Calculations on AlIrS$_{3}$ [R3c] with r2SCAN+rVV10 yield a computed band gap of 1.38 eV.

With r²SCAN, we obtain for Eu$_{2}$OsH$_{6}$ [I4/mmm] a computed band gap of 0.00 eV.

Calculations on Y4Ir7Si6 [Im-3m] with GGA-PBE yield a computed band gap of 0.00 eV.

Calculations on Y$_{12}$Ni$_{2}$Zn$_{5}$ [Immm] with r²SCAN yield a computed band gap of 0.00 eV.

With r²SCAN, we obtain for LaYO3 [R3c] a computed band gap of 4.80 eV.

With GGA-PBE, we obtain for ReOs [P-6m2] a computed band gap of 0.00 eV.

Calculations on KLiFe$_{2}$O$_{4}$ [P$\bar{6}$2c] with r²SCAN yield a computed band gap of 2.81 eV.

Calculations on Cs$_{5}$AuSn$_{4}$ [I$\bar{4}$] with HSE06 yield a computed band gap of 1.09 eV.

Calculations on anti-Ruddlesden–Popper Ba$_{4}$As$_{2}$O [I4/mmm] with evGW0 yield a computed band gap of 1.72 eV.

With r²SCAN, we obtain for Ag$_{3}$PO$_{4}$ [Pmn2$_{1}$] a computed band gap of 0.69 eV.

Calculations on Ca3AsBr3 [Pm-3m] with HSE06 yield a computed band gap of 2.49 eV.

Calculations on AgBiP2Se6 [R3] with HSE06 yield a computed band gap of 2.29 eV. Experiment gives AgBiP2Se6 (R-3) a band gap of 1.44 eV (single crystal, optical transmission).